First-principles data

Within r²SCAN, cuprite Cu$_2$O is found to have a shear modulus (Hill average) of 7.36 GPa, a Young's modulus (Hill average) of 21.67 GPa, an elastic constant C11 of 138.9 GPa, an elastic constant C12 of 121.3 GPa, an elastic constant C44 of 6.51 GPa and a Poisson's ratio (Hill average) of 0.472. Experimentally, Cu2O (Pn-3m) has a shear modulus of 10.35 GPa (cuprite), a Young's modulus of 30.12 GPa (cuprite, 293 K), a C11 of 121 GPa, a C12 of 100.3 GPa (pulse-echo), a C44 of 10.9 GPa (4 K, ultrasonic pulse echo) and a Poisson's ratio of 0.454 (single crystal, ultrasonic).
LaNiBP in P4/nmm, tetragonal was studied in MACE-MPA-0 (machine-learned potential), where its shear modulus (Hill average) equals 38.02 GPa, its Young's modulus (Hill average) equals 101.2 GPa, its elastic constant C11 equals 171.1 GPa, its elastic constant C12 equals 76.64 GPa, its elastic constant C13 equals 63.71 GPa and its elastic constant C33 equals 151.0 GPa.
Sr in Fm$\bar{3}$m, cubic was studied in r²SCAN+D3(BJ), where its shear modulus (Hill average) equals 5.72 GPa, its Young's modulus (Hill average) equals 14.90 GPa, its elastic constant C11 equals 15.39 GPa, its elastic constant C12 equals 11.14 GPa, its elastic constant C44 equals 10.82 GPa and its Poisson's ratio (Hill average) equals 0.302. Measurements on it find a shear modulus of 6.1 GPa (fcc), a Young's modulus of 15.7 GPa (fcc, 300 K, annealed), a C11 of 14.7 GPa (single crystal, 298 K), a C12 of 12.04 GPa (from measured phonon spectra), a C44 of 9.9 GPa (from measured phonon spectra) and a Poisson's ratio of 0.28 (fcc, polycrystal, derived from measured elastic moduli).
Within GGA-PBEsol, Sr$_2$ZnTeO$_6$ in Fm$\bar{3}$m, cubic is found to have a shear modulus (Hill average) of 73.23 GPa, a Young's modulus (Hill average) of 187.4 GPa, an elastic constant C11 of 224.8 GPa, an elastic constant C12 of 100.0 GPa, an elastic constant C44 of 81.50 GPa and a highest zone-centre vibration of the computed cell of 756.6 cm⁻¹.
HfZrTiSiO$_8$ in Imm2, orthorhombic was studied in MACE-MPA-0 (machine-learned potential), where its shear modulus (Hill average) equals 94.66 GPa, its Young's modulus (Hill average) equals 244.7 GPa, its highest zone-centre vibration of the computed cell equals 800.8 cm⁻¹, its Poisson's ratio (Hill average) equals 0.292, its longitudinal speed of sound in a polycrystal equals 7.404 km/s and its transverse speed of sound in a polycrystal equals 4.010 km/s.
Within PET-OMat-S (machine-learned potential), IrPtSi$_2$ (iridium platinum silicide) in Pmn2$_1$, orthorhombic is found to have a shear modulus (Hill average) of 95.96 GPa, a Young's modulus (Hill average) of 248.6 GPa, a Poisson's ratio (Hill average) of 0.295, a longitudinal speed of sound in a polycrystal of 5.168 km/s, a transverse speed of sound in a polycrystal of 2.786 km/s and an elastic Debye temperature of 376.4 K.
Within SevenNet-l3i5 (machine-learned potential), MgZnSe2 in P63mc is found to have a shear modulus (Hill average) of 16.99 GPa, a Young's modulus (Hill average) of 45.60 GPa, an elastic constant C11 of 71.29 GPa, an elastic constant C12 of 38.82 GPa, an elastic constant C13 of 31.91 GPa and an elastic constant C33 of 86.37 GPa.
HfZrS$_3$Se in Cm, monoclinic was studied in PET-OMat-S+D3(BJ) (machine-learned potential), where its shear modulus (Hill average) equals 24.89 GPa and its Young's modulus (Hill average) equals 60.73 GPa.
Hf$_2$ZrS$_5$Se in P3m1, trigonal was studied in MACE-MPA-0+D3(BJ) (machine-learned potential), where its shear modulus (Hill average) equals 23.93 GPa, its Young's modulus (Hill average) equals 60.26 GPa, its elastic constant C11 equals 145.3 GPa, its elastic constant C12 equals 28.76 GPa, its elastic constant C13 equals 10.42 GPa and its elastic constant C33 equals 46.31 GPa.
Cd$_4$SO$_3$ in Pm$\bar{3}$m, cubic was studied in r²SCAN, where its shear modulus (Hill average) equals 48.44 GPa, its Young's modulus (Hill average) equals 128.3 GPa, its Poisson's ratio (Hill average) equals 0.324, its longitudinal speed of sound in a polycrystal equals 5.016 km/s, its transverse speed of sound in a polycrystal equals 2.560 km/s and its elastic Debye temperature equals 347.2 K.
Within MACE-MPA-0 (machine-learned potential), spinel ZnIn2O4 in Fd-3m is found to have a shear modulus (Hill average) of 57.12 GPa, a Young's modulus (Hill average) of 150.2 GPa, an elastic constant C11 of 193.1 GPa, an elastic constant C12 of 105.7 GPa, an elastic constant C44 of 68.33 GPa and a Poisson's ratio (Hill average) of 0.314.
Within PET-OMAD-S (machine-learned potential), SnSi$_5$ (tin silicide) in C2/m, monoclinic is found to have a shear modulus (Hill average) of 39.67 GPa, a Young's modulus (Hill average) of 101.3 GPa, a Poisson's ratio (Hill average) of 0.277 and a Vickers hardness (empirical estimate) of 5.990 GPa.
Within PET-OMat-S (machine-learned potential), Sn4Se2TeS in C2/m is found to have a shear modulus (Hill average) of 18.71 GPa, a Young's modulus (Hill average) of 49.39 GPa, a highest zone-centre vibration of the computed cell of 156.0 cm⁻¹ and an energy of mixing from Sn2SeTe and Sn2SeS in the R-3m structure of 13.79 meV/atom.
Within PET-OMAD-S (machine-learned potential), In$_5$GaAl$_4$P$_4$As$_6$ in Pm, monoclinic is found to have a shear modulus (Hill average) of 30.60 GPa, a Young's modulus (Hill average) of 79.20 GPa, a highest zone-centre vibration of the computed cell of 425.9 cm⁻¹ and an energy of mixing from Ga3Al2P2As3 and In3Al2P2As3 in the Cm structure of 0.019 meV/atom.
PdPt2Ni12 in C2/m was studied in EAM (force field), where its shear modulus (Hill average) equals 66.70 GPa, its Young's modulus (Hill average) equals 177.9 GPa, its highest zone-centre vibration of the computed cell equals 300.9 cm⁻¹, its energy of mixing from PdNi4 and PtNi4 in the R-3m structure equals 11.16 meV/atom, its Poisson's ratio (Hill average) equals 0.334 and its longitudinal speed of sound in a polycrystal equals 4.851 km/s.
Within PET-MAD-S 1.6+D3(BJ) (machine-learned potential), W$_2$MoSi$_4$Ge$_2$ in C2, monoclinic is found to have a shear modulus (Hill average) of 150.1 GPa, a Young's modulus (Hill average) of 357.8 GPa, a highest zone-centre vibration of the computed cell of 419.7 cm⁻¹ and an energy of mixing from W2MoSi6 and W2MoGe6 in the C222 structure of 30.12 meV/atom.